{"formula": "Ba2LaRuO6", "sg": "R-3", "case": "Ti substituting for La, 1 in 4", "xc": "AM05", "remark": "not the ground state", "net spin moment of the cell [μB]": 11, "largest spin moment on one atom [μB]": 1.854}
{"formula": "Al₂InSc₅", "sg": "I4/mcm", "case": "Ti_Sc (6-fold site), 1 out of 20", "xc": "r2SCAN", "density of states within about 0.4 eV of the Fermi level [states/eV per atom]": 0.920}
{"formula": "Ba₂Ga₄SnZn₃", "sg": "P-4m2", "case": "neutral Va_Ga (site 2 of 3), 30-atom supercell", "xc": "optB88-vdW", "density of states within about 0.4 eV of the Fermi level [states/eV per atom]": 0.359}
{"formula": "MoTa₆W₅", "sg": "Immm", "case": "neutral Va_Ta (next to 2 Mo and 6 W), 24-atom supercell", "xc": "r2SCAN+SOC", "density of states within about 0.4 eV of the Fermi level [states/eV per atom]": 0.825}
{"formula": "MgYPd4Sn2", "sg": "R-3m", "case": "(11-20) surface, 11.5 Å film", "xc": "r2SCAN", "work function [eV]": 3.8}
{"formula": "(100)-oriented Au₂GaLaSi surface", "sg": "P4/nmm", "case": "film thickness 10.8 Å", "xc": "PBEsol+D3(BJ)", "work function [eV]": 4.1}
{"formula": "AgPrSb₂", "sg": "P4/nmm", "measured": "ordered moment 2.95 μB (for Pr, give or take 0.1, at 1.4 K, by neutron diffraction, on a powder)", "xc": "HSE12", "density of states within about 0.2 eV of the Fermi level [states/eV per atom]": 0.695, "spin polarisation near the Fermi level [%]": 69.10, "largest spin moment on one atom [μB]": 2.227}
{"formula": "ZrNb4Mn5", "sg": "P4/mmm", "case": "(101) surface, 6.0 Å film", "xc": "HSE06", "calculated band gap [eV]": 0.0}
{"formula": "Al₃AsGaP₃", "case": "(11-20) film, about 10 Å thick, orientation given in the ordered crystal's axes, with antimony in place of the outermost arsenic", "xc": "HSE06", "calculated band gap [eV]": 2.2}
{"formula": "Pd₆S", "sg": "P-31c", "case": "neutral Pd_S, 42-atom supercell", "xc": "r2SCAN", "density of states within about 0.4 eV of the Fermi level [states/eV per atom]": 0.715}
{"formula": "(110)-oriented AuSn₄ surface", "sg": "I4₁/a", "case": "film thickness 4.4 Å", "xc": "BEEF-vdW", "remark": "doubtful", "density of states within about 0.2 eV of the Fermi level [states/eV per atom]": 0.313}
{"formula": "CoCl₃ (cobalt(III) chloride)", "case": "sheet", "xc": "HSE06", "electron affinity [eV]": 4.8}
{"formula": "LaNRu₂Si₂", "sg": "I4/mmm", "case": "Ge_Si, 5.56% Ge doping", "xc": "HISS", "density of states within about 0.4 eV of the Fermi level [states/eV per atom]": 0.155}
{"formula": "Si₁₁Sn", "sg": "Pm", "xc": "HSE06", "calculated widest gap near the Fermi level [eV]": 0.789, "calculated gap between filled and empty levels [eV]": 0.789}
{"formula": "Y3GeC", "sg": "Cmcm", "case": "(100) surface, 7.4 Å film", "xc": "HSE06", "remark": "doubtful: it includes the strain energy of another functional's geometry", "surface energy [J/m2]": 1.2}
{"formula": "LaMg₄Y", "sg": "F-43m", "xc": "HSE06", "density of states within about 0.4 eV of the Fermi level [states/eV per atom]": 0.803}
{"formula": "HfMo₂O₁₀Zr", "sg": "P-1", "xc": "r2SCAN+D3(BJ)", "remark": "doubtful: the cell and its end members may not have kept one structure", "energy of mixing from ZrMoO5 and HfMoO5 in the C2/c structure [meV/atom]": -0.416}
{"formula": "Y5HfN6", "sg": "C2/m", "case": "neutral Y vacancy (site 2 of 3), 36-atom cell", "xc": "HSE06", "density of states within about 0.4 eV of the Fermi level [states/eV per atom]": 0.003}
{"formula": "Pb₄S₅Se₂Sn₃", "sg": "Cm", "case": "Ge_Sn (site 1 of 3), 1 out of 9", "xc": "PBEsol", "lattice constant a [Å]": 7.191, "lattice constant b [Å]": 4.156, "lattice constant c [Å]": 23.87, "mean distance from the doped site to its 6 nearest neighbours [Å]": 2.804, "change in volume per atom [%]": -0.769}
{"formula": "Pd2Au2Cu", "sg": "C2/m", "case": "(110) surface, 10.6 Å film", "xc": "HSE06", "density of states within about 0.2 eV of the Fermi level [states/eV per atom]": 0.312}
{"formula": "HfS₆SnTi", "sg": "Cm", "case": "neutral Fᵢ, vs. pure elements, 27 atoms/cell", "xc": "r2SCAN+rVV10+SOC", "formation energy [eV]": -1.9}
{"formula": "BeI₃Rb", "sg": "C2/m", "case": "Te_I (3-fold site), 1 out of 18", "xc": "r2SCAN+D3(BJ)-ATM", "net spin moment of the cell [μB]": 1, "largest spin moment on one atom [μB]": 0.373}
{"formula": "Co₄MgSc₂Zn", "sg": "Amm2", "xc": "HSE06", "calculated band gap [eV]": 0.0}
{"formula": "Mg2LaNi9", "sg": "R-3m", "case": "neutral Mg vacancy, 36-atom cell, from the pure elements", "xc": "PBEsol", "formation energy [eV]": 2.7}
{"formula": "AgAuCaIn", "sg": "F-43m", "case": "neutral Ag_In, 32-atom supercell", "xc": "r2SCAN", "mean outward shift of the defect site's first shell of neighbours [Å]": -0.005, "largest shift of a host atom [Å]": 0.027}
{"formula": "Al₂Mn", "sg": "Fddd", "xc": "r2SCAN", "density of states within about 0.4 eV of the Fermi level [states/eV per atom]": 0.603, "spin polarisation near the Fermi level [%]": -43.76, "largest spin moment on one atom [μB]": 2.747}
{"formula": "CdHg₃Se₄", "sg": "I-42m", "case": "I_Se, 1 out of 16", "xc": "SCAN+rVV10", "calculated gap between filled and empty levels [eV]": 0.000}
{"formula": "(110)-oriented LaSiZn surface", "sg": "I4₁md", "case": "film thickness 7.5 Å", "xc": "r2SCAN", "density of states within about 0.2 eV of the Fermi level [states/eV per atom]": 0.540}
{"formula": "Ti3Si4C7", "sg": "R3m", "case": "Al substituting for Si (site 4 of 4), 25% Al", "xc": "LDA", "calculated gap between filled and empty levels [eV]": 0.000}
{"formula": "TiTaCo2Al4", "sg": "Pmm2", "case": "Mo substituting for Ta, 1 in 4", "xc": "PBEsol", "density of states within about 0.4 eV of the Fermi level [states/eV per atom]": 0.533}
{"formula": "(11-20)-oriented C₂CsPtRb surface", "sg": "P3m1", "case": "film thickness 5.5 Å", "xc": "HSE12", "calculated smallest direct gap [eV]": 1.941}
{"formula": "W7Cr6", "sg": "R-3m", "case": "(10-11) surface, 8.2 Å film", "xc": "HSE06", "density of states within about 0.2 eV of the Fermi level [states/eV per atom]": 0.614}